First-principles data

antifluorite lithia, +3.6% biaxial strain in the (110) plane | rigid-ion Morse (force field) (remark: without LO-TO splitting) | highest optical phonon frequency at Γ 531 1/cm [experiment: unstrained Li2O (antifluorite, Fm-3m): highest zone-centre phonon 520 cm⁻¹ (powder, Raman spectroscopy)]